DFT results

formula  space group  system  theory  volume [Å³/atom]  measured
NbMoIr$_6$  No. 187  -  PET-OMAD-S (machine-learned potential)  14.4  -
MoTlF$_6$  No. 225  -  DFT (PBEsol)  25.1  -
CdGa2  I4/mmm  -  WC  19.1  -
ZnS  P63/mmc  -  DFT (PBEsol)  22.7  ZnS (10-layer polytype, P63mc): volume = 19.76 Å³/atom (diffraction)
Ru2Al3  I4/mmm  -  PET-OMAD-S (machine-learned potential)  13.4  -
LiSeAsS  Cm  +0.5% biaxial strain in the (100) plane  SCAN  20.7  -
TiPtTe$_4$  No. 10  -  r2SCAN+D3(BJ)  26.8  -
In$_2$Si$_5$  No. 166  -  DFT (PBEsol)  19.0  -
Mg2Hg3Zn2Se7  R3m  -  DFT (PBEsol)  26.3  -
PtNb$_2$Se$_6$  No. 12  at p = 2 GPa  r2SCAN+D3(BJ)  21.0  -
CO2  Pbcn  -  PET-OMAD-S+D3(BJ) (machine-learned potential)  15.0  CO2 (Pa-3): volume = 14.82 Å³/atom (150 K, diffraction)
LaAlTeSe  No. 6  -  DFT (PBEsol)  26.2  -
NbCu$_3$Al$_2$  No. 194  -  SevenNet-0 (machine-learned potential)  13.9  -
TaMoAuAl5  Pmm2  -0.5% biaxial strain in the (100) plane  r2SCAN meta-GGA  15.4  -
W$_6$Mo$_3$Cr$_3$C$_7$N$_5$  No. 1  +0.5% (001) biaxial strain  MACE-MPA-0 (machine-learned potential)  9.9  -
monoclinic Y2O3  C2/m  at 20 GPa  SevenNet-0 (machine-learned potential)  12.4  Y2O3 (Ia-3) at ambient pressure: volume = 14.87 Å³/atom (diffraction)
Ti$_3$SiO  No. 221  -  AM05  13.0  -
AuPd$_3$  No. 65  at p = 4.5 GPa  DFT (PBEsol)  14.8  -
InScGe$_2$O$_7$  No. 5  33% unlike-species pairs, C2 ordering  DFT (PBEsol)  12.6  -
TiCu$_3$Al$_2$  No. 194  -  GAM  14.0  -
Cd5SSeTe3  R3m, #160  (0001) biaxial strain, ε = +4.5%  Stillinger-Weber (force field)  32.5  -
Ga$_3$NAs$_2$  No. 44  -  DFT (PBEsol)  18.3  -
Ca$_2$HfSnPN$_3$  No. 6  -  MACE-MPA-0 (machine-learned potential)  15.6  -
GaAlPAs  No. 25  at p = 1.5 GPa  SevenNet-0 (machine-learned potential)  21.7  -